At the PBE+D3(BJ) level, a 2D slab of monoclinic indium monoselenide (2 ML) shows an electron affinity of 3.96 eV. When InSe (layered, R3m) is measured, the electron affinity is 4.45 eV (few layers).
At the DFT (LDA) level, D03 AlCu3 shows a lattice constant a of 5.694 Å. Experiment gives AlCu3 (Fm-3m) a = 5.84 Å (β1, unstable phase, about 300 C).
At the MACE-MPA-0 (machine-learned potential) level, the (110) surface of MnFe2Si in Fm-3m (5.8 Å film) shows a surface energy of 2.22 J/m².
At the DFT-PBE level, the V_O[0] defect (site 5 of 5) in NbTaO5 in Pm (relative to the pure elements, supercell of 28 atoms) shows a formation energy of 5.71 eV.
At the MACE-MPA-0+D3(BJ) (machine-learned potential) level, a 2D slab of Janus SnSSe in P3m1 (2 ML) shows a cleavage energy of 0.38 J/m².
According to DFT-PBE, LiAlSiGeO6 in C2 has a mean distance from Ge to its 4 nearest neighbours of 1.765 Å and a mean distance from Si to its 4 nearest neighbours of 1.645 Å.
According to PET-OMat-S (machine-learned potential), Br substituting for S in a sheet of WS2 (1 in 24) has a substitution energy of 1.21 eV.
According to DFT-PBE, cubic antiperovskite Ca3NSb has a shear modulus (Hill average) of 49.16 GPa, a Young's modulus (Hill average) of 114.8 GPa, an elastic constant C11 of 122.4 GPa, an elastic constant C12 of 25.24 GPa and an elastic constant C44 of 49.56 GPa.
At the PET-OMat-S (machine-learned potential) level, the In_Cd defect (site 4 of 5) in Cd5STe4 in Cm (1 out of 15) shows a substitution energy of 0.47 eV.
At the hybrid DFT (HSE06) level, a (100)-oriented ferroelectric orthorhombic zirconia surface (5.3 Å thick film) (remark: doubtful: the cells may differ in a second way, such as a distortion that only some of them made, so their differences needn't come from the stated change) shows an ionization potential of 8.34 eV.
At the SevenNet-l3i5 (machine-learned potential) level, the S_Ge defect (site 1 of 3) in SiGe in P3m1 (1 out of 12) shows a substitution energy of 0.53 eV.
At the MS2 level, a (101)-oriented Cu2BaAs2 surface in I4/mmm (11.8 Å thick film) (remark: doubtful: it includes the strain energy of another functional's geometry) shows a surface energy of 0.70 J/m².
At the SevenNet-l3i5 (machine-learned potential) level, the Fe_Ru defect in Co3RuGeSi3 in R3 (1 out of 4) shows a substitution energy of 0.13 eV.
At the MACE-MPA-0 (machine-learned potential) level, GaLaBaO4 in P2_12_12_1 shows a formation energy of -2.87 eV per atom.
According to DFT-PBEsol, a (11-20)-oriented MoHfN2 surface in P-6m2 (8.9 Å thick film) has a density of states within about 0.2 eV of the Fermi level of 0.616 states/eV per atom.
At the revPBE level, the V_W[0] defect (site 2 of 2) in a sheet of MoW2S6 (27 atoms per supercell) (remark: doubtful: the moment doesn't fit the electron count, so bands are partly filled on this k-mesh) shows a theoretical widest gap near the Fermi level of 0.648 eV and a theoretical gap between filled and empty levels of 0.000 eV.
According to DFT-PBE, Zn5S4Se in R3m has a formation energy of -0.79 eV per atom.
According to PET-OMAD-S (machine-learned potential), VTaO5 in P2_1/m has a volume of 12.8 Å³ per atom. In experiments on VTaO5 (Pnma), the volume is 16.19 Å³/atom (diffraction).
At the DFT-PBE level, Ni6FeMn in Fm-3m shows a density of states within about 0.4 eV of the Fermi level of 0.833 states/eV per atom, a spin polarisation near the Fermi level of -23.40 % and a largest spin moment on one atom of 3.129 μB.
At the DFT-PBE level, the V_S[0] defect (next to 1 Sn and 2 Zr) in SnZrS4 in Imma (24 atoms per supercell) shows a theoretical gap between filled and empty levels of 0.000 eV.
At the DFT-PBEsol level, Sc4AlN5 in I4/mmm shows a volume of 10.7 Å³ per atom.
According to DFT-PBEsol, the (010) surface of MgCdZn2O4 in Amm2 (11.8 Å film) has a work function of 5.48 eV.
According to DFT (LDA), SnSiO4 in Cmmm has a volume of 9.7 Å³ per atom.
According to PBE+D3(BJ), a neutral Pt vacancy (next to 3 Se and 3 Te) in Pt3Se4Te2 in P-3m1 (36-atom cell, from the pure elements) has a formation energy of 2.03 eV.